Computed values

We ran hybrid DFT (HSE06) on X1-Er2SiO5 (remark: 4f levels left out) and found that its calculated minimum direct band gap is 6.73 eV.

We ran hybrid DFT (HSE06) on Gd2Mo3O12 (space group Pba2) and found that its calculated minimum direct band gap is 5.11 eV.

When HgCd3Se4 (space group Pmn2_1) is calculated with hybrid DFT (HSE06), the calculated minimum direct band gap is 1.14 eV, the bandgap calculated with spin–orbit coupling (SOC) is 1.01 eV and the calculated spin-orbit-corrected direct band-gap energy is 1.01 eV.

When C6H5IN2O2 (space group P-1) is calculated with hybrid DFT (HSE06), the calculated minimum direct band gap is 2.38 eV, the bandgap calculated with spin–orbit coupling (SOC) is 2.31 eV and the calculated spin-orbit-corrected direct band-gap energy is 2.37 eV.

We ran hybrid DFT (HSE06) on C7H13Cl2Mo2NO6 (space group P-1) and found that its calculated minimum direct band gap is 3.35 eV and its bandgap calculated with spin–orbit coupling (SOC) is 3.33 eV.

We ran DFT (r2SCAN) on Na2BeSnF6 (space group P1) and found that its calculated minimum direct band gap is 5.29 eV and its bandgap calculated with spin–orbit coupling (SOC) is 4.85 eV.

When CdZn2Se3 (space group Cc) is calculated with GW (G0W0@r2SCAN), the calculated minimum direct band gap is 2.30 eV, the spectral weight of the quasiparticle peak at the VBM is 0.78, the spectral weight of the quasiparticle peak at the CBM is 0.81, the bandgap calculated with spin–orbit coupling (SOC) is 2.18 eV and the calculated spin-orbit-corrected direct band-gap energy is 2.18 eV.

We ran r2SCAN+rVV10 on LiTl(IO3)4 (space group P-1) and found that its calculated minimum direct band gap is 2.81 eV and its bandgap calculated with spin–orbit coupling (SOC) is 2.80 eV.

We ran hybrid DFT (HSE06) on C16H24Br4N2Zn (space group P1) and found that its calculated minimum direct band gap is 4.20 eV, its bandgap calculated with spin–orbit coupling (SOC) is 4.06 eV and its calculated spin-orbit-corrected direct band-gap energy is 4.10 eV.

We ran hybrid DFT (HSE06) on RbNdTe4 (space group P4/nbm) (remark: 4f levels left out) and found that its calculated minimum direct band gap is 1.56 eV, its bandgap calculated with spin–orbit coupling (SOC) is 0.74 eV and its calculated spin-orbit-corrected direct band-gap energy is 1.50 eV.

When Cd3Ga2Cl8 (space group C2/m) is calculated with hybrid DFT (HSE06), the calculated minimum direct band gap is 3.85 eV and the bandgap calculated with spin–orbit coupling (SOC) is 3.57 eV.

When Na3Mn2UTe6 (space group C2/m) is calculated with hybrid DFT (HSE06), the calculated minimum direct band gap is 0.52 eV.

When RbAgInF6 (space group C2) is calculated with hybrid DFT (HSE06), the calculated minimum direct band gap is 2.91 eV.

We ran DFT (r2SCAN) on SrCaH4 (space group Pnma) and found that its calculated minimum direct band gap is 3.87 eV.

When PaPuO4 (space group I4_1/amd) is calculated with hybrid DFT (HSE06), the calculated minimum direct band gap is 1.64 eV.

We ran DFT (r2SCAN) on YAuSnS3 (space group Pnma) and found that its calculated minimum direct band gap is 1.33 eV and its bandgap calculated with spin–orbit coupling (SOC) is 0.55 eV.

When In3WO7 (space group P1) is calculated with hybrid DFT (HSE06), the calculated minimum direct band gap is 1.07 eV.

When orthorhombic EuScO3 is calculated with hybrid DFT (HSE06), the calculated minimum direct band gap is 3.11 eV.

When LiTlAgBr3 (space group P2_1/m) is calculated with hybrid DFT (HSE06), the calculated minimum direct band gap is 3.29 eV, the bandgap calculated with spin–orbit coupling (SOC) is 3.09 eV and the calculated spin-orbit-corrected direct band-gap energy is 3.22 eV.

We ran hybrid DFT (HSE06) on CsC4O3N2H4I (space group P-1) and found that its calculated minimum direct band gap is 3.87 eV, its bandgap calculated with spin–orbit coupling (SOC) is 3.61 eV and its calculated spin-orbit-corrected direct band-gap energy is 3.61 eV.

Measurements on Zr0.8Y0.2O1.9 (alloy, Fm-3m) find an optical gap of 6.0 eV (direct allowed transition fit; aerosol-assisted CVD film, Tauc plot). When Y2Zr8O19 (space group P-4m2) is calculated with hybrid DFT (HSE06), the calculated minimum direct band gap is 3.85 eV and the bandgap calculated with spin–orbit coupling (SOC) is 3.68 eV.

In the lab, LiMgP (F-43m) shows an optical gap of 2.43 eV (taken as a direct gap, at an unstated temperature). We ran hybrid DFT (HSE06) on half-Heusler LiMgP (space group F-43m) and found that its calculated minimum direct band gap is 3.29 eV and its bandgap calculated with spin–orbit coupling (SOC) is 2.15 eV.

We ran hybrid DFT (HSE06) on PaO2Cl (space group Cmcm) and found that its calculated minimum direct band gap is 4.41 eV, its bandgap calculated with spin–orbit coupling (SOC) is 3.91 eV and its calculated spin-orbit-corrected direct band-gap energy is 4.09 eV.

Measurements on ZnGeP2 (I-42d) find a smallest direct gap of 2.37 eV (chalcopyrite, 300 K, A transition, pseudodirect material) and a band gap of 2.0 eV (single crystal, absorption edge and electroreflectance). We ran hybrid DFT (HSE06) on chalcopyrite ZnGeP2 (space group I-42d) and found that its calculated minimum direct band gap is 2.04 eV and its bandgap calculated with spin–orbit coupling (SOC) is 1.88 eV.

We ran hybrid DFT (HSE06) on InGaMo2O8 (space group P-3m1) and found that its calculated minimum direct band gap is 4.12 eV and its bandgap calculated with spin–orbit coupling (SOC) is 4.10 eV.

When FrLiCdSe2 (space group I-4m2) is calculated with hybrid DFT (HSE06), the calculated minimum direct band gap is 2.46 eV, the bandgap calculated with spin–orbit coupling (SOC) is 2.30 eV and the calculated spin-orbit-corrected direct band-gap energy is 2.30 eV.

We ran hybrid DFT (HSE06) on LiAu2F8 (space group C2/m) and found that its calculated minimum direct band gap is 1.01 eV and its bandgap calculated with spin–orbit coupling (SOC) is 0.97 eV.

When NiFeGaO4 (space group Imma) is calculated with hybrid DFT (HSE06), the calculated minimum direct band gap is 3.23 eV.

We ran hybrid DFT (HSE06) on Yb3SbI2Br (space group P4/mmm) and found that its calculated minimum direct band gap is 1.21 eV, its bandgap calculated with spin–orbit coupling (SOC) is 0.99 eV and its calculated spin-orbit-corrected direct band-gap energy is 0.99 eV.

When K2PuBr4Cl2 (space group C2/m) is calculated with hybrid DFT (HSE06), the calculated minimum direct band gap is 2.37 eV.

When KLaCdCl6 (space group P-31c) is calculated with hybrid DFT (HSE06), the calculated minimum direct band gap is 5.82 eV and the bandgap calculated with spin–orbit coupling (SOC) is 5.79 eV.

When K2Na2Eu4Nb2O13 (space group C2/c) is calculated with hybrid DFT (HSE06), the calculated minimum direct band gap is 3.25 eV.